Q: What does HSE06@PBE give for ZnCdSSe [P3m1, #156] (+3% biaxial strain in the (11-20) plane)?
A: The calculated smallest direct gap is 1.281 eV.
Measurements on Cd0.5Zn0.5S0.5Se0.5 (wurtzite, P63mc) find a band gap of 2.43 eV (film, 300 K, optical transmission).